formula & space group & case & method & remark & result & lab value \\
\hline
Cd4KRbCs2P4 & C2/m, No. 12 & +2% biaxial strain parallel to (010) & r²SCAN & - & lattice constant a 23.65 Å; lattice constant b 4.382 Å; lattice constant c 7.813 Å; density 4.187 g/cm³; mean distance to the nearest neighbour 2.957 Å; shortest distance from Cd to its first shell of neighbours 2.560 Å & - \\
ZnMgCd6S6Se2 & Fmm2, No. 42 & +1.2% biaxial strain parallel to (010) & WC & - & theoretical smallest direct gap 1.022 eV & - \\
Pd4Y3As4 & Immm, No. 71 & - & r²SCAN & - & density 7.699 g/cm³; mean distance to the nearest neighbour 2.607 Å; lattice constant a 3.993 Å; lattice constant b 4.245 Å; lattice constant c 25.25 Å; mean distance from the Pd site to its first shell of neighbours 2.500 Å & - \\
ordered In0.5Ga0.5P & P3m1, No. 156 & - & PET-OMat-S (machine-learned potential) & - & lowest optical phonon at the zone centre (negative if imaginary) 60.22 cm⁻¹ & - \\
half-Heusler NiMnSb & F-43m & +2.25% biaxial strain in the (001) plane & LDA & - & net magnetic moment 1.33 μB per atom & unstrained NiMnSb (C1b, F-43m): saturation moment per atom 1.28 μB \\
GdAgOSe & P4/nmm & +3% biaxial strain in the (001) plane & r²SCAN & - & largest spin moment on one atom 6.754 μB; energy relative to the unstrained cell 15.57 meV/atom; mean in-plane stress, positive in tension 4.318 GPa & - \\
GaTi2C & R3m, No. 160 & - & GGA-PBEsol & - & density of states within about 0.2 eV of the Fermi level 0.323 states/eV per atom; mean Fermi velocity 4.374 10⁵ m/s & - \\
La8P4Se2S & C2/m, No. 12 & -1.6% [010] uniaxial strain & GGA-PBEsol & - & volume 27.7 Å³ per atom & - \\
AlIn4P2Sb3 & C2, No. 5 & - & r²SCAN & - & lattice constant a 13.73 Å; lattice constant b 6.215 Å; lattice constant c 9.773 Å; density 5.101 g/cm³; mean distance to the nearest neighbour 2.569 Å; β of the conventional cell 134.5 ° & - \\
Ru2La3Si3 & C2/m, No. 12 & - & r2SCAN+D3(BJ) & - & density of states within about 0.2 eV of the Fermi level 0.402 states/eV per atom & - \\
VZrS2Se2 & P-6m2, No. 187 & same cell size and shape as MoVS2Se2 & rMS-RPBEl & - & density of states within about 0.2 eV of the Fermi level 0.464 states/eV per atom; spin polarisation near the Fermi level -21.49 %; largest spin moment on one atom 0.970 μB & - \\
Ni3ZnLa4O10 & P-1, No. 2 & - & HSE06 & - & density 6.730 g/cm³; mean distance to the nearest neighbour 2.022 Å; lattice constant a 5.643 Å; lattice constant b 5.642 Å; lattice constant c 7.470 Å; mean distance from the Zn site to its 4 nearest neighbours 1.971 Å & - \\
Ba2BiTaO6 & Pmm2 & -1% uniaxial strain along [010] & GGA-PBEsol & - & volume 17.3 Å³ per atom & - \\
TaIr2Co & Ama2 & - & SevenNet-0 (machine-learned potential) & - & bulk modulus 289 GPa & - \\
naphthalene (C10H8) & - & - & DD-RSH-CAM & - & theoretical smallest direct gap 5.544 eV & band gap 5.0 eV (lower end of the quoted range of measured gaps) \\
SnIn2MnO6 & R3, No. 146 & +3% biaxial strain parallel to (10-10) & r2SCAN-L & - & density of states within about 0.2 eV of the Fermi level 0.161 states/eV per atom; spin polarisation near the Fermi level 97.10 %; largest spin moment on one atom 4.509 μB & - \\
C18H10Cl2As2 & P21/c, No. 14 & - & r2SCAN+D3(BJ) & - & volume 12.3 Å³ per atom & - \\
MnNa2F6 & P-31m, No. 162 & ferromagnetic configuration & LDA & doubtful: it includes the strain energy of another functional's geometry & formation energy -2.80 eV per atom & - \\
Ti2NbMoSe8 & Cm & +1.5% biaxial strain in the (100) plane, other dimensions held & HSE06 & - & density of states within about 0.4 eV of the Fermi level 0.177 states/eV per atom; spin polarisation near the Fermi level 9.79 %; largest spin moment on one atom 0.523 μB & - \\
La2NiPtO6 & C2/m & spins up-up-down & LMBJ & - & largest spin moment on one atom 1.737 μB & - \\
Cu2Co2Ti3 & I4/mmm, No. 139 & at 12 gigapascals & EAM (force field) & - & volume 12.9 Å³ per atom & - \\
Au2RuO2F4 & C2/m, No. 12 & - & SevenNet-0 (machine-learned potential) & without LO-TO splitting & highest zone-center phonon frequency 848 cm⁻¹ & - \\
Sn5SiGe6 & P3m1, No. 156 & -1% biaxial strain parallel to (0001) & HSE06 & - & theoretical band gap 0.00 eV & - \\
Pt6MnLi5 & Immm, No. 71 & collinear AFM, moments changing sign from one (001) plane to the next & GGA-PBEsol & - & volume 13.4 Å³ per atom & - \\